r2SCAN run on CsBi2F7 in Cmmm, 2.5 GPa finished: minimum optical phonon frequency ω_min at the Γ point (imaginary modes negative) = -93.76 1/cm, ⟨ε_∞⟩ = 2.776, long-wavelength refractive index n_∞ averaged over polarisation directions = 1.666
SOGGA run on CaSF in C2/m finished: mean atomic volume = 17.2 Å³/atom
PBEsol run on B2 PdAl in Pm-3m, biaxial ε_∥ = -1.2%, (001) plane (remark: doubtful: the k-mesh, or the interpolation on it, may be too coarse; without LO-TO splitting) finished: maximum zone-center phonon frequency (no LO-TO splitting) = 244 1/cm
PET-MAD-S 1.6 (machine-learned potential) run on CuInSn in R-3m finished: isotropic shear modulus μ (Hill approximation) = 20.52 GPa, Hill Young's modulus E_H = 55.51 GPa, C11 = 89.09 GPa, C12 = 47.27 GPa, C13 = 52.03 GPa, C33 = 84.13 GPa
r2SCAN run on PtAgCu2 in P2/m finished: crystal density = 12.71 g/cm3, nearest-neighbor distance averaged over all atoms = 2.649 angstrom, lattice parameter a = 4.509 angstrom, lattice parameter b = 2.784 angstrom, c = 4.774 angstrom, angle β between the conventional lattice vectors a and c = 110.4 deg
SevenNet-0+D3(BJ) (machine-learned potential) run on Pb2CaMoO6 in C2/m finished: mean atomic volume = 14.4 Å³/atom
PBEsol run on Ba2SiGeO6 in P21 finished: static ε_r = 14.1
PET-MAD-S 1.6 (machine-learned potential) run on AgIn2AsS2 in I-4m2 finished: isotropic shear modulus μ (Hill approximation) = 14.96 GPa, Hill Young's modulus E_H = 41.09 GPa, C11 = 86.74 GPa, C12 = 30.98 GPa, C13 = 46.66 GPa, C33 = 64.44 GPa
r2SCAN run on Zn2SnSiO6 in R3, biaxial ε_∥ = +2.4%, (11-20) plane finished: minimum optical phonon frequency ω_min at the Γ point (imaginary modes negative) = 93.61 1/cm, ⟨ε_∞⟩ = 4.122, long-wavelength refractive index n_∞ averaged over polarisation directions = 2.030
PBEsol run on A15 Nb3Rh, biaxial ε_∥ = -2%, (111) plane (remark: without LO-TO splitting) finished: maximum zone-center phonon frequency (no LO-TO splitting) = 284 1/cm
HSE06 run on CdZnSi2SbP3 in P1 finished: avg. distance from Sb to its 4 NNs = 2.605 angstrom
optB86b-vdW run on Ag, biaxial ε_∥ = +1.5%, (111) plane finished: mean atomic volume = 17.4 Å³/atom [observed: unstrained Ag (Fm-3m): volume 17.06 Å³/atom (diffraction)]
r2SCAN run on Sc2SeS2 in Pm finished: ⟨ε_∞⟩ = 6.936, long-wavelength refractive index n_∞ averaged over polarisation directions = 2.634
PBEsol run on double perovskite NaLa2TaO6, biaxial ε_∥ = -0.8%, (010) plane finished: theoretical minimum direct energy gap = 4.076 eV
PET-OMAD-S (machine-learned potential) run on AlB2As2Sb in Imm2 finished: formation energy per atom = 0.13 eV atom⁻¹
r2SCAN run on LaTeF in R-3m finished: formation energy per atom = -2.96 eV atom⁻¹
PBEsol run on Ba4N2HBr in R-3m, biaxial ε_∥ = +1.5%, (0001) plane finished: theoretical electronic band gap = 0.97 eV
HSE06 run on Pd3Ag in Pm-3m finished: electronic density of states near the Fermi level (within about 0.2 eV) = 0.759 states/eV per atom
LDA run on CuHf2As3 in P-4m2, on the lattice of CuHf2Sb3 finished: electronic density of states near the Fermi level (within about 0.2 eV) = 0.452 states/eV per atom
PBEsol run on TaSi2 in Cmcm, fixed ZrSi2 cell finished: electronic density of states near the Fermi level (within about 0.2 eV) = 0.463 states/eV per atom
r2SCAN-L run on Pt2Te in P63/mmc finished: electronic density of states near the Fermi level (within about 0.2 eV) = 0.510 states/eV per atom
r2SCAN run on SnGeO4 in Pnc2 finished: mean atomic volume = 10.5 Å³/atom
BEEF-vdW run on RuNi2Ge4 in R-3m finished: electronic density of states near the Fermi level (within about 0.2 eV) = 0.525 states/eV per atom
HSE06 run on AlPS4 in I-4, biaxial ε_∥ = +1.5%, (001) plane finished: theoretical electronic band gap = 3.60 eV